DFT results

Formula & Space group & System & Functional & Remark & Result & lab value \\
\hline
Cu3Au-type VIr$_{3}$ & - & - & CHGNet 0.3.0 (machine-learned potential) & - & mean atomic volume 14 Å^3/atom & volume 13.83 Å³/atom (diffraction) \\
Cd-Co compound Cd$_{4}$Co & I4/m & (001) biaxial strain, ε$_{∥}$ = +2.25%, ε$_{⊥}$ = 0 & GGA-PBEsol & without LO-TO splitting & ω$_{max}$(Γ) 201 cm-1 & - \\
indium aluminum arsenide In$_{5}$AlAs$_{6}$ & P3m1 & -2.25% [1-100] uniaxial strain, lateral dimensions fixed & r2SCAN meta-GGA & - & strain energy E$_{s}$ 4.597 meV/atom; uniaxial stress (tension positive) -2.409 GPa & - \\
Ir-Al compound IrAl & P4/mmm & - & r2SCAN meta-GGA & - & computed bandgap 0.0 eV & - \\
palladium platinum silicide Pd$_{3}$PtSi$_{8}$ & Pm-3m & - & MS-B86bl & - & density of states within about 0.4 eV of the Fermi energy 0.304 states/eV per atom & - \\
GeSi$_{3}$ & P2/m & biaxial ε$_{∥}$ = -0.5%, (010) plane & optB88-vdW & - & computed bandgap 0.4 eV & - \\
Ba-Cd-Au-Ga compound BaCdAu$_{2}$Ga & I-4m2 & - & GGA-PBEsol & - & elastic stiffness constant C$_{33}$ 85.07 GPa; elastic stiffness constant C$_{44}$ 22.11 GPa; isotropically averaged Drude plasma energy 4.874 eV; ω$_{p}$ (basal plane) 5.343 eV; bare c-axis plasma frequency ω$_{p}$,c 3.764 eV; directionally averaged resistivity–mean free path product 14.49 10⁻¹⁶ Ω m² & - \\
Hf-Zr-Ta-Cr compound Hf$_{2}$ZrTa$_{3}$Cr$_{6}$ & Cmmm & - & PBEsol+DMFT & - & maximum dynamically screened moment of a d shell in the paramagnetic state 0.926 μ_B; instantaneous d-shell moment (maximum over sites) 2.177 μ_B; quasiparticle mass renormalization 1.735 & - \\
CoPtGeSi & Pmc2$_{1}$ & - & HSE06 hybrid DFT & - & density of states within about 0.2 eV of the Fermi energy 0.115 states/eV per atom & - \\
Rb2HgTe & Fm-3m & - & HSE06 hybrid DFT & - & mean atomic volume 41 Å^3/atom & - \\
InGaS2Se & Cmc21 & -2.25% uniaxial strain along [010], other dimensions held & r²SCAN+rVV10 & - & strain energy E$_{s}$ 1.639 meV/atom; uniaxial stress (tension positive) -1.070 GPa & - \\
V-Al compound VAl & Cmmm & - & PET-OMat-S (machine-learned potential) & - & mean atomic volume 14 Å^3/atom & - \\